Calculated properties

## CaZn$_2$N$_2$ [P$\bar{3}$m1], using the SrZn$_2$N$_2$ cell parameters
HSE06+D3(BJ) results
calculated band gap E$_g$: 1.25 eV
lab value: unstrained CaZn2N2 (crystalline CaZn2N2, P-3m1): band gap 1.9 eV (powder, 300 K, optical absorption)

## TaVNb$_2$S$_{10}$ [Cm]
PBE0 results
remark: doubtful: the run may have ended in a false, metastable or unconverged electronic or spin state
calculated band gap E$_g$: 0.00 eV

## Mn$_3$SnC [Pm$\bar{3}$m], (001) plane strained biaxially by -2%
PBEsol results
calculated band gap E$_g$: 0.00 eV
lab value: unstrained Mn3SnC (Pm-3m): band gap 0 eV (a metal, no gap)

## Ga2SbAs [P-4m2], +3.38% shear strain between [100] and [001]
LDA results
remark: doubtful: the gap is so narrow that the bands may be crossed or inverted
calculated band gap E$_g$: 0.07 eV
lab value: unstrained GaAs0.5Sb0.5 (alloy, F-43m): band gap 0.81 eV

## MgZr2O5 [Cmcm], at 5 GPa
PBEsol results
calculated band gap E$_g$: 4.36 eV

## ordered Sc$_{0.5}$Ga$_{0.5}$N [P4/mmm], (100) plane strained biaxially by -0.5%
SCAN results
calculated band gap E$_g$: 0.00 eV

## ordered In$_{0.75}$Ga$_{0.25}$Se$_{0.5}$S$_{0.5}$ [P3m1], (0001) plane strained biaxially by +1.5%
LDA results
calculated band gap E$_g$: 0.23 eV

## Cr$_2$CoPb [Fm$\bar{3}$m], using the Cr$_2$CoGa cell parameters
optB86b-vdW results
calculated band gap E$_g$: 0.00 eV

## Ta$_4$GeC$_3$ [P$\bar{4}$3m]
r²SCAN+rVV10 results
calculated band gap E$_g$: 0.00 eV

## HfZrSi2O8 [I-4m2]
PBEsol results
calculated band gap E$_g$: 4.78 eV

## Li$_5$PS$_4$Cl$_2$ [Amm2], (001) plane strained biaxially by -1%
HSE06@PBE results
calculated band gap E$_g$: 3.89 eV

## B3 TiC
r2SCAN results
calculated band gap E$_g$: 0.70 eV

## LaBi3O8 [Cm], +4.5% biaxial strain in the (100) plane
HSE06@PBE results
calculated band gap E$_g$: 1.73 eV

## Bi$_2$S$_3$ [R$\bar{3}$m], biaxially strained by +1.5% in the (0001) plane, cell otherwise fixed
r²SCAN+D3(BJ) results
calculated band gap E$_g$: 1.00 eV
lab value: unstrained Bi2S3 (Pnma): band gap 1.28 eV

## Fe$_7$Co [P2/m], under uniaxial strain of -3% in the [010] direction
r2SCAN results
calculated band gap E$_g$: 0.00 eV

## Ni2GaAs [Pmc21], +3% shear strain between [010] and [001]
vdW-DF-C09 results
calculated band gap E$_g$: 0.00 eV

## AlN [F-43m]
r²SCAN+D3(BJ) results
calculated band gap E$_g$: 3.99 eV
lab value: band gap 5.34 eV (zincblende)

## SbSBr [Pnma], (001) plane strained biaxially by +2.25%
LDA (VWN) results
calculated band gap E$_g$: 1.43 eV
lab value: unstrained SbSBr (Pnma): optical gap 2.2 eV (approximate, light absorption)

## ordered Ba$_{0.75}$Sr$_{0.25}$MoO$_4$ [P1]
HSE06@PBE results
calculated band gap E$_g$: 5.83 eV

## Sr$_2$HfPbO$_6$ [I4/m], using the Sr$_2$HfSnO$_6$ cell parameters
r2SCAN results
calculated band gap E$_g$: 3.04 eV

## TiGeO$_4$ [P$\bar{4}$m2], using the HfGeO$_4$ cell parameters
GW (G0W0 from PBE) results
calculated band gap E$_g$: 2.09 eV

## Al3P2As [Imm2], +1% uniaxial strain along [001]
HSE06@PBE results
calculated band gap E$_g$: 2.11 eV

## K2AgGaCl6 [Fm-3m], -1% biaxial strain in the (111) plane
PBE results
calculated band gap E$_g$: 0.73 eV

## cubic LaAlO$_3$ [Pm$\bar{3}$m], under uniaxial strain of -3% in the [111] direction
HSE06 results
calculated band gap E$_g$: 4.83 eV
lab value: unstrained LaAlO3 (perovskite, R-3c): band gap 5.6 eV